First-principles data

Al<sub>3</sub>Pt<sub>2</sub> [No. 164], +3% (0001) biaxial strain by MACE-MPA-0 (machine-learned potential) => volume 16.8 Å³ per atom
HfTa3Al2C2 [P3m1] by LDA => volume 14.3 Å³ per atom
ZnTe (zinc telluride) by GGA-PBE => volume 29.5 Å³ per atom [expt.: volume = 28.22 Å³/atom (diffraction)]
GaAs (gallium arsenide), +2.4% [110] uniaxial strain by rSCAN => volume 23.2 Å³ per atom [expt.: unstrained GaAs (F-43m): volume = 22.59 Å³/atom (diffraction)]
NiAs-type CuSn, +1.2% (0001) biaxial strain by GGA-PBE => volume 20.2 Å³ per atom [expt.: unstrained CuSn (P63/mmc): volume = 19.33 Å³/atom (diffraction)]
wurtzite boron phosphide by GGA-PBEsol => volume 11.5 Å³ per atom [expt.: BP (F-43m): volume = 11.68 Å³/atom (diffraction)]
AlBP<sub>2</sub> [No. 160] by optB88-vdW => volume 16.6 Å³ per atom
Ca<sub>2</sub>N (dicalcium nitride) [No. 166], +0.75% (0001) biaxial strain by PET-OMAD-S (machine-learned potential) => volume 25.2 Å³ per atom [expt.: unstrained Ca2N (R-3m): volume = 24.02 Å³/atom (298 K, diffraction)]
cubic aluminum phosphide by GGA-PBEsol => volume 20.4 Å³ per atom
rhombohedral antimony [No. 166], -1% (0001) biaxial strain by optB88-vdW => volume 31.8 Å³ per atom [expt.: unstrained Sb (R-3m): volume = 30.14 Å³/atom (diffraction)]
ordered HgSe<sub>0.75</sub>S<sub>0.25</sub> [No. 215] by GGA-PBE => volume 29.8 Å³ per atom
Ca<sub>2</sub>NCl (calcium nitride chloride) [No. 166] by LAK => volume 19.2 Å³ per atom